DFT results

formula, symmetry, case, method, remark, result, experiment
thortveitite-type Zn2V2O7, -, -, r2SCAN, -, cell volume per atom 12.1 Å^3/atom, volume 12.71 Å³/atom (diffraction)
Ca2CdI6, P-31m, "neutral Ca interstitial, 27-atom cell", r2SCAN+D3(BJ)-ATM, "doubtful: the moment doesn't fit the electron count, so bands are partly filled on this k-mesh", total spin magnetic moment of the cell 1.25 μB; maximum local spin moment 0.186 μB, -
Ag2CdSiSe4, I-42m, -, PBEsol, -, theoretical largest energy gap near the Fermi level 0.311 eV; theoretical ε(lowest unoccupied) − ε(highest occupied) 0.311 eV, -
Ti5VGa6, Immm, "neutral Ga_{Ti} (site 2 of 3), pure-element reservoirs, 36-atom supercell", PET-OMAD-S (machine-learned potential), -, E_f 0.73 eV, -
Be2H3BO5, P1, -, optPBE-vdW, doubtful: it includes the strain energy of another functional's geometry, formation energy from the elements -2.13 eV atom⁻¹, -
Cd3Hg3S5Te, P3m1, "neutral V_{Hg} (site 3 of 3), pure-element reservoirs, 36-atom supercell", r2SCAN+D3(BJ)-ATM+SOC, doubtful: it includes the strain energy of another functional's geometry, E_f 2.52 eV, -
ordered Hf0.5Zr0.5Si, Amm2, "Ge_{Si} (next to 4 Hf, 2 Si and 3 Zr), sublattice concentration 1/12", r2SCAN, -, density of states within about 0.4 eV of the Fermi energy 0.303 states/eV per atom, -
LiScSi2O6 pyroxene, C2/c, -, HSE06, -, lattice parameter along the a axis 9.805 Å; lattice parameter b 9.005 Å; unit-cell edge length c 5.366 Å; density 3.057 g/cm3; ⟨d_NN⟩ 1.698 Å; lattice angle β of the conventional cell 110.6 deg, "a = 9.805, b = 8.949, c = 5.358 Å (powder, 295 K, X-ray diffraction, on the paper's own axes)"